CuInSn2O6 (R3) (-4.5% uniaxial strain along [0001]) was studied in PET-OMat-S (machine-learned potential), where its volume equals 12.6 Å³/atom.

rhombohedral MoRuCoAl9 (R3) was studied in PET-OMat-S (machine-learned potential), where its bulk modulus equals 132 GPa.

cubic NbMnPtAl (F-43m) was studied in DFT-HSE06 (remark: doubtful: the cell is unstable against strain in DFT), where its shear modulus (Hill average) equals 31.61 GPa, its Young's modulus (Hill average) equals 88.81 GPa, its elastic constant C11 equals 159.6 GPa, its elastic constant C12 equals 153.0 GPa, its elastic constant C44 equals 90.20 GPa and its Poisson's ratio (Hill average) equals 0.405.

Within PBEsol+DMFT, rhombohedral PdPbCl6 (R-3m) is found to have a largest lasting moment of a d shell in the paramagnet of 0.007 μB and a largest instantaneous moment of a d shell of 1.060 μB.

YFe2GeP (I4mm) (+2.4% uniaxial strain along [110]) was studied in DFT-PBEsol, where its density of states within about 0.2 eV of the Fermi level equals 0.551 states/eV per atom, its energy relative to the unstrained cell equals 6.526 meV/atom and its uniaxial stress, positive in tension equals 6.122 GPa.

Within PET-MAD-S 1.6 (machine-learned potential), rhombohedral NaF2H (R-3m) is found to have a volume of 11.7 Å³/atom. In the lab, NaF2H (R-3m) shows a volume of 11.98 Å³/atom (diffraction).

A sheet of FeCoPI (+3% biaxial strain in its plane) was studied in DFT-PBEsol, where its theoretical band gap equals 0.00 eV.

Ni3In2 (P-3m1) was studied in DFT-PBEsol, where its volume equals 15.2 Å³/atom.

monoclinic Sr2LuNbO6 (C2/m) was studied in DFT-HSE06, where its density equals 6.471 g/cm³, its mean distance to the nearest neighbour equals 2.110 Å, its lattice constant a equals 9.994 Å, its lattice constant b equals 5.809 Å, its lattice constant c equals 5.831 Å and its β of the conventional cell equals 125.2 °.

Within DFT-r2SCAN, Ca3Ga4Si2 (C2/m) (+2% uniaxial strain along [100], other dimensions held) is found to have a mean distance to the nearest neighbour of 2.665 Å, a shortest distance from Ga to its first shell of neighbours of 2.399 Å and a longest distance from Ga to its first shell of neighbours of 2.429 Å.

Within DFT-HSE06, α′-Ga2S3 (Cc) (biaxial ε∥ = +2.4%, (001) plane) is found to have a mean electron effective mass of 0.29 m_e.

CoPtNi2Ag4 (I4mm) was studied in DFT-HSE06 (remark: doubtful), where its bulk modulus equals 115 GPa.

rhombohedral FePdF6 (R-3) was studied in DFT (LDA), where its density of states within about 0.2 eV of the Fermi level equals 0.311 states/eV per atom, its spin polarisation near the Fermi level equals -99.24 % and its largest spin moment on one atom equals 3.678 μB.

Within DFT-HSE06, Th3P4-type La3Te4 (-1% uniaxial deformation along [110]) is found to have a density of states within about 0.4 eV of the Fermi level of 0.619 states/eV per atom.

monoclinic TiVSn2S8 (P2/m) (biaxial ε∥ = +2%, (001) plane) was studied in r²SCAN+D3(BJ), where its lattice constant a equals 5.826 Å, its lattice constant b equals 7.160 Å, its lattice constant c equals 6.184 Å, its density equals 3.817 g/cm³, its mean distance to the nearest neighbour equals 2.446 Å and its shortest distance from S to its first shell of neighbours equals 2.405 Å.

trigonal Cu2ZnO3 (P-3m1) was studied in PBEsol+D3, where its theoretical band gap equals 0.00 eV.

Within MACE-MPA-0 (machine-learned potential), hexagonal CuCo3 (P-6m2) is found to have a volume of 11.2 Å³/atom.

Within LDA (VWN), rhombohedral RbErS2 (R-3m) is found to have a largest spin moment on one atom of 2.691 μB.

orthorhombic SrCuInS3 (Cmcm) (-0.5% uniaxial deformation along [001]) was studied in DFT-r2SCAN, where its longest distance from Cu to its first shell of neighbours equals 2.371 Å and its mean transverse strain equals 0.133 %.

Within DFT-r2SCAN, cubic Fe2MnPd (Fm-3m) is found to have a net magnetic moment of 2.54 μB/atom.

monoclinic LaRuPbSi (P2_1/m) (-1% uniaxial deformation along [010]) was studied in PBEsol+DMFT, where its theoretical band gap equals 0.00 eV.

tetragonal ScPtCo2 (P4/mmm) (parallel spin configuration) was studied in DFT (LDA), where its net magnetic moment equals 0.60 μB/atom.

Within HSE06+BSE, y-Y2Si2O7 is found to have a binding energy of the lowest direct exciton of 0.956 eV and a refractive index at 589 nm with excitons of 1.786. Measurements on Y2Si2O7 (phase not stated) find a refractive index of 1.744 (at 589 nm, greatest principal value).

PbO2 (I41/amd) (+3% biaxial strain in the (100) plane, other dimensions held) was studied in DFT-r2SCAN, where its density of states within about 0.2 eV of the Fermi level equals 0.676 states/eV per atom, its energy relative to the unstrained cell equals 21.49 meV/atom and its mean in-plane stress, positive in tension equals 6.623 GPa.

trigonal Ca3Ga3Si2SbO14 (P321) was studied in mBEEF (remark: doubtful: it includes the strain energy of another functional's geometry), where its formation energy equals -2.74 eV/atom.

rhombohedral ScWN3 (R3c) was studied in PET-OMat-S (machine-learned potential) (remark: doubtful: the cell is unstable against strain in DFT), where its bulk modulus equals 192 GPa.

Within HSEsol, MnP-type MoAs (Pnma) is found to have a density of states within about 0.2 eV of the Fermi level of 0.335 states/eV per atom.

cubic LaZn (Pm-3m) was studied in DFT-r2SCAN, where its density of states within about 0.2 eV of the Fermi level equals 1.016 states/eV per atom and its mean Fermi velocity equals 3.999 10⁵ m/s.

rhombohedral KNbO3 (+1.5% shear deformation between [11-20] and [1-100]) was studied in DFT (LDA), where its mean electron effective mass equals 0.40 m_e.

monoclinic Cs2U2O7 (C2/m) (biaxial ε∥ = +0.75%, (001) plane) was studied in DFT-r2SCAN, where its theoretical smallest direct gap equals 1.938 eV.

CO2 (Pa-3) (-1.5% uniaxial strain along [110]) was studied in rev-vdW-DF2, where its volume equals 14.1 Å³/atom. When unstrained CO2 (Pa-3) is measured, the volume is 14.82 Å³/atom (150 K, diffraction).

tetragonal Lu2NBi (P4/nmm) was studied in r²SCAN+SOC, where its volume equals 21.7 Å³/atom.